DFT results

Q: What does PET-OMat-S+D3(BJ) (machine-learned potential) give for NaH₂N (P4̄2₁m, #113)?
A: The volume is 9 Å³/atom.
In the lab, NaH2N (Fddd) shows a volume of 11.79 Å³/atom (diffraction).

Q: What does DFT (LDA) give for RuNbTa₂ (P4/mmm, #123) (biaxial ε∥ = -2.25%, (100) plane)?
A: The volume is 16 Å³/atom.

Task: estimate the HISS result for Cu₃SbSe₄ (I4̄2m, #121) (remark: doubtful).
Answer: theoretical band gap 0.8 eV
In the lab, it shows a band gap of 0.3 eV (stannite type, 298 K).

Task: estimate the DFT-HSE06 result for SnAg₂GeTe₄ (Fmm2, #42).
Answer: volume 33 Å³/atom

Task: estimate the WC result for NiCu₂O₂ (P3̄m1, #164).
Answer: volume 10 Å³/atom

Task: estimate the PET-MAD-S 1.6 (machine-learned potential) result for Th₂NAsO (P3m1, #156) (biaxial ε∥ = +0.5%, (0001) plane).
Answer: energy relative to the unstrained cell 0.628 meV/atom and mean in-plane stress, positive in tension 1.008 GPa

Q: What does HSE06+D3(BJ) give for ScSbS2F2 (Pmn21)?
A: The mean electron mass is 1.08 m_e.

Task: estimate the AM05 result for Au₅Sr (F4̄3m, #216) (remark: doubtful).
Answer: density of states within about 0.2 eV of the Fermi level 0.351 states/eV per atom

Task: estimate the PET-OMat-S (machine-learned potential) result for ZnHg₂Cd₂Se₅ (R3m, #160) (biaxial ε∥ = +1.2%, (101̄0) plane) (remark: without LO-TO splitting).
Answer: top optical phonon 199 cm-1

Task: estimate the DFT-r2SCAN result for NiMo₃Ta₂ (R3̄m, #166) (lattice parameters set to Ta₂V₃Ni values).
Answer: resistivity from phonons at 300 K (in the basal plane) 48.75 μΩ cm, resistivity from phonons at 300 K (along c) 56.79 μΩ cm, electron-phonon coupling constant λ 0.902 and electrons' mean free path at 300 K 1.935 nm

Q: What does PBEsol+D3(BJ) give for Al₃InP₂As₂ (R3m, #160) (biaxial ε∥ = +2%, (0001) plane)?
A: The energy relative to the unstrained cell is 8.823 meV/atom and the mean in-plane stress, positive in tension is 3.119 GPa.

Task: estimate the TM result for Al₄N₂PAs (Pmm2, #25).
Answer: volume 15 Å³/atom

Task: estimate the DFT-r2SCAN result for SnHfGe₂O₈ (Imm2, #44).
Answer: lattice constant a 6.504 Å, lattice constant b 6.560 Å, lattice constant c 6.110 Å, density 7.268 g/cm³ and mean distance to the nearest neighbour 1.908 Å

Task: estimate the DFT-r2SCAN result for TaPt2 (Immm).
Answer: density of states within about 0.2 eV of the Fermi level 0.498 states/eV per atom, mean Fermi velocity 6.323 10⁵ m/s, Drude plasma energy (mean over directions) 6.134 eV and resistivity times mean free path, ρλ (mean over directions) 9.307 10⁻¹⁶ Ω m²

Q: What does DFT-HSE06 give for SrIrCoSi2 (I-4m2)?
A: The bulk modulus is 95 GPa.

Q: What does PBEsol on HSE06 bands + SOC give for GaInS₂ (R3m, #160) (biaxial ε∥ = -2%, (0001) plane)?
A: The hole mobility at 300 K (mean over directions) is 48.65 cm²/(V s), the hole mobility at 300 K (in the strained plane, on average) is 10.95 cm²/(V s) and the hole mobility at 300 K (normal to the strained plane) is 124.0 cm²/(V s).